Simulation summary

stannous chloride (No. 12); r2SCAN+rVV10; atomic volume 27 Å^3/atom; vs lab value: SnCl2 (Pnma): volume = 26.49 Å³/atom (diffraction)
La2GeCN4F2 (C2/m); LDA (remark: doubtful: it includes the strain energy of another functional's geometry); energy relative to the composition-weighted average of LaCN2F and LaGeN2F in their Cmcm forms 34.57 meV atom⁻¹
Cs2Ga2SeTe3 (C2); PBEsol; low-frequency dielectric constant 12
AuNi4 (No. 166), at 4 gigapascals; HSEsol (remark: doubtful: the cell isn't fully relaxed); atomic volume 12 Å^3/atom
SrHg2Ge2 (I4/mmm); PET-OMAD-S (machine-learned potential); ΔHf -0.3 eV atom⁻¹
Au3KNa2PSb (No. 160); SOGGA; ΔHf -0.3 eV atom⁻¹
Bi2Se2Te (No. 160); PET-OMat-S+D3(BJ) (machine-learned potential); atomic volume 30 Å^3/atom; vs lab value: Bi2Se2Te (R-3m): volume = 29.43 Å³/atom (diffraction)
BeZn4S4Se (R3m); MS1 (remark: doubtful: it includes the strain energy of another functional's geometry); ΔHf -0.8 eV atom⁻¹
AuGa6La (No. 123), at 5 gigapascals; r2SCAN; cell length a 4.433 Å; c-axis length 7.599 Å; theoretical density 8.386 g/cm³; avg. NN distance rNN 2.607 Å; minimum first-shell coordination distance d_min of La 3.302 Å; maximum distance from La to its first-shell neighbors 3.354 Å
GeSiTi (No. 123); vdW-DF2; ΔHf 0.1 eV atom⁻¹
Ba2NiZnAs2 (P-6m2); PBEsol (remark: without LO-TO splitting); ω_max(Γ) 239 cm^-1
ZrPt2Ag (I4/mmm); r2SCAN; atomic volume 17 Å^3/atom
Al5As3InSb3 (No. 156); SevenNet-l3i5 (machine-learned potential); ΔHf -0.3 eV atom⁻¹
Cu3Se2TaTe2 (No. 35); LDA; calculated energy gap 1.1 eV
ordered MgSn0.5Ge0.5N2 (No. 7); PBEsol; conduction-band effective mass 0.20 m₀
C2Hf3NbSi2 (No. 156); r2SCAN+rVV10; DOS within ~0.2 eV of EF 0.438 states/eV per atom
MoN2Zn (No. 186), +2% isotropic strain within the (10-10) plane; LDA; DOS within ~0.2 eV of EF 0.040 states/eV per atom
InGa6As5Sb2 (Imm2), +1% biaxial strain in the (001) plane; PBEsol; strain-induced change in total energy 1.460 meV atom⁻¹; ⟨σ∥⟩ (tension positive) 0.923 GPa
F2O6P2Ti (No. 164), (0001)-plane biaxial strain: +1.5%, cell clamped out of plane; r2SCAN; calculated Eg (direct) 2.728 eV
CuTi5 (No. 123); HSE06; DOS within ~0.2 eV of EF 0.695 states/eV per atom
CaNi2AgZn2 (P-3m1); r2SCAN+rVV10; calculated energy gap 0.0 eV
ordered In0.5Ga0.5P0.5Sb0.5 (No. 9); BEEF-vdW; energy relative to the composition-weighted average of In2PSb and Ga2PSb in their I-42d forms 7.948 meV atom⁻¹
zirconium disulfide (No. 166), -2% isotropic strain within the (0001) plane; PBE0; calculated Eg (direct) 3.259 eV
AsAuSr2 (No. 166); sX-LDA; calculated Eg (direct) 0.698 eV